At the WC level, orthorhombic Ta2AuAg in Pmmm shows a volume of 17.1 Å³/atom.
According to GFN1-xTB (tight binding), trigonal Mo2SSe3 in P-3m1 (-1.5% biaxial strain in the (0001) plane) (remark: doubtful: it relaxed to a cell whose proportions differ from the given one's by over 8%) has a hole mass (harmonic mean over directions) of 1.096 m_e, an energy relative to the unstrained cell of 4.544 meV/atom and a mean in-plane stress, positive in tension of -2.537 GPa.
At the revTPSS level, hexagonal Pd6AlBBi in P-6 (-2.4% uniaxial strain along [0001]) shows a density of states within about 0.2 eV of the Fermi level of 0.315 states/eV per atom.
According to PBEsol, rhombohedral Zn7S5Se2 in R3m has a computed smallest direct gap of 1.386 eV.
According to MACE-MPA-0 (machine-learned potential), orthorhombic Ag2GeO3 in Cmc2_1 has a shear modulus (Hill average) of 19.81 GPa, a Young's modulus (Hill average) of 53.53 GPa, a Poisson's ratio (Hill average) of 0.351, a longitudinal speed of sound in a polycrystal of 3.734 km/s, a transverse speed of sound in a polycrystal of 1.789 km/s and an elastic Debye temperature of 242.7 K.
According to PET-OMat-S (machine-learned potential), TaNbN2 in C2 has a volume of 11.0 Å³/atom.
According to LDA, Fe2Pt3 in R-3m (remark: doubtful) has a net moment of 1.04 μB/atom.
At the PBE level, orthorhombic SnGe3S4 in Cmmm shows a volume of 21.2 Å³/atom.
According to WC, Mg5HgSe5Te in P3m1 has a hole mass (harmonic mean over directions) of 0.423 m_e.
According to mBJ, InGaAsSb in Pmm2 has a computed smallest direct gap of 0.287 eV.
In the lab, ZrSiO4 (zircon, tetragonal, I41/amd) shows a highest zone-centre phonon of 1008 cm⁻¹ (Raman spectroscopy). At the PBEsol level, orthorhombic ZrSiO4 in Cmmm (remark: without LO-TO splitting) shows a top optical phonon of 834 cm-1.
At the PET-OMAD-S (machine-learned potential) level, monoclinic Ga5AlN6 in Cm shows a lowest optical phonon at the zone centre (negative if imaginary) of 134.9 cm⁻¹.